Calculated properties

When LiNO3 (space group R-3c) is calculated with r2SCAN+rVV10, the atomic volume is 9.2 Å³ per atom.
When the (100) Sr2Pd surface (space group Pnma, orthorhombic) is calculated with DFT (r2SCAN), the E_surf is 0.41 J/m².
When the (001) TlBaAg2Te4 surface (space group I4mm, tetragonal) is calculated with the study of adsorption in HSE06+D4 (starting from r2SCAN's structures) (remark: on one of two sides that nearly tie), the HSE06-D4 adsorption energy of CO is -0.17 eV.
We ran DFT (r2SCAN) on the (010) BaNiZn2 surface (space group Cmcm, orthorhombic) (NSP calculation) and found that its E_surf is 0.60 J/m².
When Sc7Ru2Te2 (space group Imm2, orthorhombic) is calculated with r2SCAN+rVV10 (remark: the magnetic order is undecided), the largest atom-resolved magnetic moment is 0.37 Bohr magnetons, the Js is 0.00 T, the Fermi-level spin polarization magnitude is 0.00 % and the magnetic energy difference ΔE = E_other − EFM (lowest-energy other order) is -2 meV per magnetic atom.
When HgTa2O6 (space group Pbcn, orthorhombic) is calculated with hybrid DFT (HSE06), the computed Eg^dir is 4.61 eV.
When the (110) Lu2Ge2O7 surface (space group C2/m, monoclinic) is calculated with HSE06, as a correction to r2SCAN, the ionization energy (HSE06) is 8.31 eV and the HSE06 electron affinity is 2.56 eV.
When Tl2Hg5Te8 (space group I-4m2) is calculated with hybrid DFT (HSE06), the computed Eg^dir is 0.29 eV and the computed band gap including spin-orbit coupling is 0.00 eV.
When CoSc3O7 (space group Amm2, orthorhombic) is calculated with DFT (r2SCAN), the elongation of the crystal's equilibrium form is 1.06, the flatness of the equilibrium crystal habit is 1.05, the largest {hkl} Wulff area fraction is 41 %, the weighted surface energy of the Wulff shape is 1.101 J/m², the formation energy ΔEf for a 5 nm crystallite is -2.736 eV/atom and the sphericity of the Wulff shape is 0.90.
When the (111) SiCH4Br surface (space group Pbca, orthorhombic) is calculated with DFT (r2SCAN), the E_surf is 0.04 J/m².
We ran DFT (r2SCAN) on the (01-12) surface of Y2AgZn16 (space group R3m) and found that its E_surf is 1.27 J/m².
When LaOs2Si2 (space group I4/mmm, tetragonal) is calculated with DFT (r2SCAN), the formation energy per atom is -0.76 eV/atom.
When the (010) ZrAsSe surface (space group Immm, orthorhombic) is calculated with DFT (r2SCAN), the E_surf is 0.64 J/m².
We ran DFT (r2SCAN) on CdZn2S3 (space group C2221, orthorhombic) (elements: metals) and found that its lowest antisite pair formation energy is -0.01 eV.
When MoI2 (space group Cmce, orthorhombic) is calculated with r2SCAN+rVV10, the shear modulus is 10 GPa and the E is 24 GPa.
We ran DFT (r2SCAN) on the (010) Zr4N surface (space group Cmce, orthorhombic) (remark: on (010), next to Zr) and found that its energy of dissociatively adsorbed H2 with adjacent fragments, using the r²SCAN functional is -2.14 eV.
We ran DFT (r2SCAN) on Ca7Zr8Ge(BO3)16 (space group R3, rhombohedral) and found that its formation energy per atom is -3.09 eV/atom.
When V5C4 (space group C2/m, monoclinic) is calculated with DFT (r2SCAN), the total magnetic moment per atom is 0.00 μB/atom.
We ran DFT (r2SCAN) on Ba6AgP2 (space group P-31m, trigonal) and found that its shear modulus is 5 GPa and its E is 14 GPa.
We ran r2SCAN+rVV10 on the (101) surface of CuBe2GaSe4 (space group I-4) and found that its E_surf is 0.89 J/m².
When Ba16Zr3Ti12RuO48 (space group P1, triclinic) is calculated with HSEsol (remark: the magnetic order is undecided), the total magnetic moment per atom is 0.03 μB/atom.
We ran DFT (r2SCAN) on the (101) PrIrSn2 surface (space group Immm, orthorhombic) and found that its E_surf is 1.14 J/m².
When the (210) zinc-blende GeSi surface (atoms: as cut, against: water) is calculated with r2SCAN+rVV10, the ionization energy (IE) calculated with a semilocal XC functional is 5.33 eV, the EA (semi-local DFT) is 4.61 eV, the height of the semi-local DFT conduction band edge above the water reduction level at pH 7 is -0.58 eV, the band-edge overpotential available for oxygen evolution at pH 7 from non-hybrid DFT is 0.08 eV and the limiting driving force for water splitting at pH 7 (semilocal DFT) is -0.58 eV.
We ran r2SCAN+rVV10 on AlGeSe3 (space group P-31m, trigonal) and found that its atomic volume is 23.5 Å³ per atom.
When HgNi3O6 (space group C2/m, monoclinic) is calculated with DFT (r2SCAN), the shear modulus is 33 GPa and the E is 88 GPa.
When CaMn4Si2 (space group P42/mnm, tetragonal) is calculated with DFT (r2SCAN), the shear modulus is 55 GPa and the E is 132 GPa.
We ran r2SCAN+rVV10 on the (114) Cu2BeGeTe4 surface (space group I-4, tetragonal) (remark: may be polar) and found that its E_surf is 0.61 J/m².
When TiGeTe4 (space group P2/m, monoclinic) (scheme: MBD-FI, parts: layers) is calculated with HSE06 without dispersion (on r2SCAN+rVV10's structures), the HSE06 exfoliation energy without dispersion correction is -1.5 meV/Å².
We ran DFT (r2SCAN) on the (10-11) Chevrel-phase PbMo6S8 surface and found that its work function Φ is 4.52 eV.
When NbSe2 (space group C2/m, monoclinic) is calculated with r2SCAN+rVV10, the total magnetic moment per atom is 0.00 μB/atom.
When V2WMo (space group Fm-3m, cubic) is calculated with DFT (r2SCAN), the atomic volume is 14.3 Å³ per atom.
We ran r2SCAN+U+rVV10 on Mn2CrSbO6 (space group R3, rhombohedral) and found that its largest atom-resolved magnetic moment is 4.16 Bohr magnetons, its Js is 0.00 T and its magnetic energy difference ΔE = E_other − EFM (lowest-energy other order) is -33 meV per magnetic atom. As measured, Mn2CrSbO6 (P21/c) has an ordered moment of 4.8 μB (for Mn, 2 K, neutron powder diffraction).